{"formula": "orthorhombic TaAg2", "sg": "Cmcm", "xc": "optPBE-vdW", "volume [Å³ per atom]": 17.8}
{"formula": "tetragonal Ca2WSeO8", "sg": "I-4", "xc": "LDA", "calculated band gap [eV]": 4.07}
{"formula": "cubic Ba2ScSbO6", "sg": "Fm-3m", "case": "biaxial ε∥ = +0.75%, (001) plane", "xc": "N12", "calculated band gap [eV]": 3.46, "measured": "unstrained Ba2ScSbO6 (Fm-3m): band gap 4.2 eV (powder, diffuse reflectance)"}
{"formula": "ZrNbCN", "sg": "Pmma", "xc": "LDA", "density of states within about 0.2 eV of the Fermi level [states/eV per atom]": 0.245}
{"formula": "orthorhombic PbO", "sg": "Pnma", "case": "at a pressure of 1 GPa", "xc": "r2SCAN+rVV10", "lowest optical phonon at the zone centre (negative if imaginary) [cm⁻¹]": 18.23}
{"formula": "orthorhombic Li2SnO3", "sg": "Cmc2_1", "xc": "WC", "hole mass (harmonic mean over directions) [m_e]": 1.334}
{"formula": "monoclinic ordered Mg0.25Hg0.75S", "sg": "C2/m", "xc": "GGA-PBEsol", "volume [Å³ per atom]": 20.7}
{"formula": "hexagonal CaAu3SnGe", "sg": "P-6m2", "xc": "HSE", "volume [Å³ per atom]": 22.1}
{"formula": "orthorhombic InGaS3", "sg": "Cmc2_1", "case": "uniaxially strained by -3% along [100]", "xc": "MACE-MPA-0+D3(BJ) (machine-learned potential)", "lowest optical phonon at the zone centre (negative if imaginary) [cm⁻¹]": 44.93}
{"formula": "rock-salt SnSe", "xc": "GGA-PBEsol", "volume [Å³ per atom]": 26.3, "measured": "volume 27.27 Å³/atom (diffraction)"}
{"formula": "tetragonal CuAu2AsSe4", "sg": "I-42m", "xc": "r²SCAN", "remark": "without LO-TO splitting", "highest zone-center phonon frequency [cm⁻¹]": 207}
{"formula": "trigonal Ti6CN5", "sg": "P-3m1", "xc": "PET-OMat-S (machine-learned potential)", "formation energy [eV per atom]": -1.64}
{"formula": "tetragonal CdSiAs2", "sg": "P-4m2", "xc": "LDA", "density of states within about 0.2 eV of the Fermi level [states/eV per atom]": 0.099, "shear modulus (Hill average) [GPa]": 27.22, "Young's modulus (Hill average) [GPa]": 72.35, "elastic constant C11 [GPa]": 102.9, "elastic constant C12 [GPa]": 46.55, "elastic constant C13 [GPa]": 56.83}
{"formula": "Mg2Sc6C", "sg": "Fm-3m", "xc": "GGA-PBEsol", "bulk modulus [GPa]": 63}
{"formula": "tetragonal SrMg2Al2", "sg": "I4/mmm", "xc": "GGA-PBEsol", "density [g/cm³]": 2.540, "mean distance to the nearest neighbour [Å]": 2.935, "lattice constant a [Å]": 4.433, "lattice constant c [Å]": 12.66, "mean distance from the Al site to its 4 nearest neighbours [Å]": 2.805}
{"formula": "monoclinic K2Na2Cu4Te3Se", "sg": "Cm", "xc": "GGA-PBEsol", "transverse speed of sound in a polycrystal [km/s]": 2.113, "elastic Debye temperature [K]": 240.4}
{"formula": "orthorhombic Hf2ZrN", "sg": "Cmmm", "case": "ε = +2.4% along [010], all other strain components zero", "xc": "optB88-vdW", "density of states within about 0.2 eV of the Fermi level [states/eV per atom]": 0.490, "mean Fermi velocity [10⁵ m/s]": 3.629}
{"formula": "Zr2AgIn", "sg": "Pmmm", "xc": "HISS", "calculated band gap [eV]": 0.00}
{"formula": "monoclinic ordered LaAl0.75Ga0.25", "sg": "Cm", "xc": "GGA-PBEsol", "density of states within about 0.4 eV of the Fermi level [states/eV per atom]": 1.191, "highest zone-centre vibration of the computed cell [cm⁻¹]": 328.2}
{"formula": "monoclinic Ca3RhC4", "sg": "C2/m", "xc": "GGA-PBEsol", "elastic Debye temperature [K]": 397.1}
{"formula": "monoclinic Cs4Rb2OTe2", "sg": "C2/m", "xc": "r2SCAN+D3(BJ)-ATM", "formation energy [eV per atom]": -1.25}
{"formula": "rhombohedral MgLa2ZrO6", "sg": "R3", "xc": "r²SCAN", "remark": "doubtful", "hole mass (harmonic mean over directions) [m_e]": 1.157}
{"formula": "tetragonal WRuIr2", "sg": "I4/mmm", "xc": "MACE-MPA-0 (machine-learned potential)", "remark": "without LO-TO splitting", "highest zone-center phonon frequency [cm⁻¹]": 191}
{"formula": "tetragonal Y2MgAl", "sg": "P4/mmm", "xc": "GGA-PBEsol", "volume [Å³ per atom]": 24.5}